Task: estimate the DFT (PBEsol) result for Mg3PbH2 [Cmcm] (remark: without LO-TO splitting).
Answer: top zone-centre optical mode 1241 1/cm

Q: What does EAM (force field) give for Ag8Al [C2/m, no. 12]?
A: The incompressibility is 100 GPa.

Task: estimate the MS-PBEl result for CTe2 [P6_3/mmc, no. 194] (remark: doubtful: it includes the strain energy of another functional's geometry).
Answer: total energy with respect to the Ibam structure 251.0 meV atom⁻¹

Q: What does DFT (PBEsol) give for RuCo2NiSi2 [P3m1] (remark: without LO-TO splitting)?
A: The top zone-centre optical mode is 379 1/cm.

Q: What does SCAN give for Ti8C2N3 [C2/m] (remark: doubtful: it includes the strain energy of another functional's geometry)?
A: The E_form is -1.36 eV atom⁻¹.

Task: estimate the PET-OMat-S (machine-learned potential) result for Fe2B [I4/mcm, no. 140] (at 1.5 GPa).
Answer: V/N 9.0 Å^3/atom
As measured, Fe2B (I4/mcm) at ambient pressure has a volume of 9.24 Å³/atom (diffraction).

Task: estimate the OFR2 result for LiCrSe2 [R-3m].
Answer: magnetic moment per atom 0.75 μ_B/atom

Q: What does LDA (VWN) give for Au8In [I4/mmm, no. 139]?
A: The computed E_gap is 0.00 eV.

Task: estimate the rev-vdW-DF2 result for Hf2TiSe6 [C2/m, no. 12] (+1% uniaxial strain along [010]).
Answer: computed E_gap 0.00 eV

Task: estimate the DFT (PBEsol) result for Mo5CrN6 [C2/m, no. 12].
Answer: V/N 9.7 Å^3/atom

Q: What does DFT-LDA give for CaTiPb2O6 [F-43m, no. 216] (on the lattice of SrTiPb2O6)?
A: The computed E_gap is 1.97 eV.

Task: estimate the LAK result for AlAsSiS [P3m1, no. 156] (+1% biaxial strain in the (0001) plane).
Answer: E_onset (α = 10 μm⁻¹) 3.140 eV, 589 nm reflectivity 23.67 %, n at 589 nm 2.895, optical extinction coefficient at a wavelength of 589 nm 0.000, n at 193 nm 2.462 and optical extinction coefficient at a wavelength of 193 nm 1.791

Task: estimate the r2SCAN meta-GGA result for U3O8 [Cmmm].
Answer: magnetic moment per atom 0.18 μ_B/atom

Task: estimate the DFT (PBEsol) result for TiNiAl6 [C2, no. 5] (-2.4% uniaxial strain along [100], other dimensions held).
Answer: mean density of states in a window of roughly ±0.4 eV centred on E_F 0.401 states/eV per atom, strain energy E_s 5.435 meV atom⁻¹ and uniaxial stress (tension positive) -5.163 GPa

Q: What does DFT-LDA give for HgCr2O4 [I4_1/amd, no. 141] (-1% biaxial strain in the (100) plane)?
A: The maximum atom-resolved spin moment is 2.953 μ_B.
In the lab, HgCr2O4 (Fd-3m) shows an ordered moment of 1.74 μB (for Cr, assuming a single magnetic phase, at a low temperature, by neutron diffraction, on a polycrystal).

Q: What does EAM (force field) give for TiMo4Al [C2/m, no. 12] (+1.5% uniaxial strain along [001])?
A: The strain energy E_s is 2.394 meV atom⁻¹ and the uniaxial stress (tension positive) is 3.148 GPa.